Computed values

[r2SCAN meta-GGA] C15 ZrCr2 (Fd-3m) (remark: without LO-TO splitting): maximum zone-center phonon frequency (no LO-TO splitting) = 329 cm⁻¹
[MACE-MPA-0 (machine-learned potential)] PbZn3S2Se2 (Cmm2) (remark: without LO-TO splitting): maximum zone-center phonon frequency (no LO-TO splitting) = 275 cm⁻¹
[OFR2] Mn3IrRhSe8 (Cm), at 4 GPa (remark: not the ground state): DOS near E_F (about ±0.4 eV) = 0.540 states/eV per atom, spin polarization near E_F = 9.74 %, maximum spin magnetic moment on a single atom = 3.476 μ_B
[MS2] CdSiBr6 (R-3): atomic volume = 27 A^3/atom
[PET-OMat-S (machine-learned potential)] RhIn2 (Fm-3m): B_0 = 91 GPa
[r2SCAN meta-GGA] EuSrTi2O6 (I-42m): total magnetic moment per atom = 0.7 μB/atom
[r2SCAN+rVV10] Ge2ZrF8 (C2/m), +1% uniaxial strain along [010]: cell parameter a = 9.184 Å, lattice constant b = 7.322 Å, lattice constant c = 5.046 Å, ρ_calc = 3.930 g/cm3, mean nearest-neighbor separation = 1.962 Å, minimum first-shell distance around Zr = 2.018 Å
[PBEsol+DMFT] SnHfMoSe6 (P3m1): calculated band gap = 0.0 eV
[MVS] AgInSe2 (R-3m), +3.6% shear strain between [0001] and [11-20]: calculated minimum direct band gap = 0.442 eV; vs experiment: unstrained AgInSe2 (chalcopyrite, I-42d): band gap = 1.24 eV (300 K)
[MACE-MPA-0 (machine-learned potential)] Sr4Ni3As (Pmm2): B_0 = 30 GPa
[AM05] Mo5V3 (Cmmm) (remark: doubtful: it includes the strain energy of another functional's geometry): ΔE_f = -0.1 eV/atom
[DFT-LDA] Ir8Li3ZnGe4 (I4/mmm): DOS near E_F (about ±0.4 eV) = 0.245 states/eV per atom
[SevenNet-0 (machine-learned potential)] BaBi2O6 (C2/c): ΔE_f = -1.4 eV/atom
[DFT (PBEsol)] CoRhAs2 (P21/m): ΔE_f = -0.4 eV/atom
[r2SCAN+rVV10] ZnSnSCl2 (Cmcm), +0.8% uniaxial strain along [001]: calculated minimum direct band gap = 2.857 eV
[PET-MAD-S 1.6 (machine-learned potential)] Ta3Zn (Pm-3n): polycrystalline P-wave velocity = 3.997 km s⁻¹, polycrystalline transverse sound velocity = 1.998 km s⁻¹, Θ_D (elastic) = 259.9 K
[DFT (PBEsol)] Pd2Sn3 (P-3m1): atomic volume = 21 A^3/atom
[r2SCAN+D3(BJ)-ATM] C12H30I4N2 (C2/m), at 6 GPa: calculated band gap = 1.9 eV
[r2SCAN meta-GGA] NbSnTe4, isolated sheet: work function Φ = 5.2 eV
[SCAN+rVV10] FeRhAg (P4/nmm) (remark: not the ground state): DOS near E_F (about ±0.2 eV) = 0.945 states/eV per atom, spin polarization near E_F = -14.62 %, maximum spin magnetic moment on a single atom = 3.115 μ_B
[DFT-LDA] LaRuPbSi (P21/m), +2% uniaxial strain along [010]: DOS near E_F (about ±0.2 eV) = 0.424 states/eV per atom
[DFT (PBEsol)] In4Ga2P5As (P3m1): atomic volume = 24 A^3/atom
[DFT (PBEsol)] wurtzite AlAs (P63mc), +2% uniaxial strain along [0001] (remark: without LO-TO splitting): maximum zone-center phonon frequency (no LO-TO splitting) = 349 cm⁻¹; vs experiment: unstrained AlAs (zinc blende, F-43m): highest zone-centre phonon = 363 cm⁻¹ (Raman)
[r2SCANh] PbCdSn2S4 (I4/mmm): atomic volume = 24 A^3/atom
[PET-OMat-S (machine-learned potential)] Pt7Ge (Fm-3m), -1% uniaxial strain along [110]: atomic volume = 16 A^3/atom
[r2SCAN meta-GGA] MgCdHg2Se4 (P3m1), -1% biaxial strain in the (0001) plane (remark: doubtful: the gap is so narrow that the bands may be crossed or inverted): calculated minimum direct band gap = 0.113 eV
[r2SCAN meta-GGA] Ta8Nb2Pd (C2/m), +0.8% uniaxial strain along [010]: DOS near E_F (about ±0.4 eV) = 0.922 states/eV per atom, total energy per atom referenced to zero strain = 0.569 meV atom⁻¹, uniaxial stress (+ tensile, − compressive) = 1.323 GPa
[HLE16] MgBe2Zn3Te6 (P3m1): effective mass of electrons = 0.21 m₀
[HSE06 hybrid DFT] In2SbAs (P-6m2), at 3 GPa: calculated band gap = 0.0 eV; vs experiment: InAs0.50Sb0.50 (alloy, zinc blende, F-43m): band gap = 0.11 eV (film, 5 K, magneto-infrared transmission)
[MACE-MPA-0+D3(BJ) (machine-learned potential)] CuNbO3 (P21/c), -2% biaxial strain in the (001) plane: atomic volume = 11 A^3/atom; vs experiment: unstrained CuNbO3 (C2/m): volume = 13.54 Å³/atom (diffraction)
[HSE06 hybrid DFT] In2B2N3P (Imm2): calculated minimum direct band gap = 0.972 eV
[MS-B86bl] FeRhPt (I4mm), +1.2% shear strain between [001] and [100] (remark: not the ground state): total magnetic moment per atom = 1.2 μB/atom